SbPS4 (P-1): calculated and measured properties

### Volume
| source | value | notes |
|---|---|---|
| r2SCAN+rVV10 | 25.64 Å³/atom | calculated |
| experiment | 25.58 Å³/atom | 293 K, diffraction |